First-principles data

## La5Fe4Ni2Zn11 (Cmmm, no. 65)
DFT (PBE) results
cell parameter a: 13.89 Å
b lattice parameter: 14.26 Å
lattice parameter c: 4.164 Å

## IrSn2 (Fm-3m, no. 225), at p = 3 GPa
r2SCAN meta-GGA results
volume: 21 Å3/atom
experiment: IrSn2 (Fm-3m) at ambient pressure: volume 21.22 Å³/atom (diffraction)